CdZnSSe (space group P3m1) / DFT (PBEsol) (remark: without LO-TO splitting) / top zone-centre optical mode: 278 1/cm
NaAgBr2 (space group P4/mmm) / BLYP (remark: without LO-TO splitting) / top zone-centre optical mode: 144 1/cm
Pb₄SiIBr₃ (space group P4̄3m) / PET-OMat-S (machine-learned potential) (remark: without LO-TO splitting) / top zone-centre optical mode: 167 1/cm
SiGe (space group Pmma), +1.8% shear, axes [010] and [100] / GFN1-xTB (tight binding) (remark: without LO-TO splitting) / top zone-centre optical mode: 434 1/cm [observed: Si0.5Ge0.5 (diamond-type random alloy, Fd-3m): highest zone-centre phonon = 490 cm⁻¹ (film, 300 K, Raman scattering)]
wurtzite boron monophosphide / GFN1-xTB (tight binding) (remark: without LO-TO splitting) / top zone-centre optical mode: 789 1/cm [observed: BP (zinc blende, F-43m): highest zone-centre phonon = 794 cm⁻¹ (300 K, Raman scattering)]
Co4GeSi3 (space group R3), +0.5% uniaxial strain along [0001] / DFT (PBEsol) (remark: without LO-TO splitting) / top zone-centre optical mode: 427 1/cm
Co2RhNiP2 (space group P-62m) / SevenNet-l3i5 (machine-learned potential) (remark: without LO-TO splitting) / top zone-centre optical mode: 462 1/cm
VCoSi (space group F4̄3m), -3% biaxial strain parallel to (001) / DFT (PBEsol) (remark: without LO-TO splitting) / top zone-centre optical mode: 407 1/cm
Fe₂IrPtNi₄ (space group Pmm2) / PET-OMat-S (machine-learned potential) (remark: without LO-TO splitting) / top zone-centre optical mode: 256 1/cm
SiSn (space group F4̄3m), under uniaxial strain of +1% in the [111] direction / PET-OMat-S (machine-learned potential) (remark: without LO-TO splitting) / top zone-centre optical mode: 335 1/cm
La₂RuNiO₆ (space group P4/mmm) / MACE-MPA-0 (machine-learned potential) (remark: without LO-TO splitting) / top zone-centre optical mode: 653 1/cm
MgSnZnO₃ (space group P3m1) / SevenNet-0 (machine-learned potential) (remark: without LO-TO splitting) / top zone-centre optical mode: 510 1/cm